DFT results

| crystal | space group | case | measured | functional | remark | result |
|---|---|---|---|---|---|---|
| HfPdZn2 | #216 | - | - | WC | - | density of states within about 0.2 eV of the Fermi level 0.414 states/eV per atom; mean Fermi velocity 4.789 10⁵ m/s |
| MgTi2B6 | #191 | - | - | r2SCAN+SOC | - | volume 8.8 Å³ per atom |
| Rb2NaAsF6 | #225 | - | - | GW (G₀W₀@PBE) | - | calculated band gap 7.44 eV |
| LaMn2Si2 | I4/mmm | - | - | r²SCAN | doubtful | lowest optical phonon at the zone centre (negative if imaginary) -465.0 cm⁻¹ |
| CaYNi2 | #123 | - | - | GGA-PBEsol | - | elastic constant C13 38.61 GPa; elastic constant C33 117.5 GPa; elastic constant C44 27.65 GPa; Poisson's ratio (Hill average) 0.285; longitudinal speed of sound in a polycrystal 4.443 km/s; transverse speed of sound in a polycrystal 2.436 km/s |
| ScRhCuAu | Pmmm | on the lattice of ScRhPtAu | - | GGA-PBEsol | - | density of states within about 0.2 eV of the Fermi level 0.194 states/eV per atom; mean Fermi velocity 5.427 10⁵ m/s; Drude plasma energy (mean over directions) 3.351 eV; resistivity times mean free path, ρλ (mean over directions) 31.36 10⁻¹⁶ Ω m² |
| AgSn4 | #139 | - | - | PET-OMat-S (machine-learned potential) | - | elastic constant C44 3.21 GPa; Poisson's ratio (Hill average) 0.424 |
| cubic diamond (carbon) | - | - | volume = 5.67 Å³/atom (283 K, diffraction) | GGA-PBEsol | - | volume 5.6 Å³ per atom |
| CdHgZn2S4 | #8 | pressure: 6 GPa | - | r²SCAN | without LO-TO splitting | highest zone-center phonon frequency 353 cm⁻¹ |
| In5NP2As2 | #160 | biaxially strained by -1.6% in the (0001) plane | - | GGA-PBEsol | - | lowest optical phonon at the zone centre (negative if imaginary) 30.08 cm⁻¹ |
| MgCd3Pt4In4 | P-43m | - | - | PET-OMAD-S (machine-learned potential) | - | bulk modulus 94 GPa |
| CaLa2Pd3 | #123 | - | - | HSE06 | - | volume 24.2 Å³ per atom |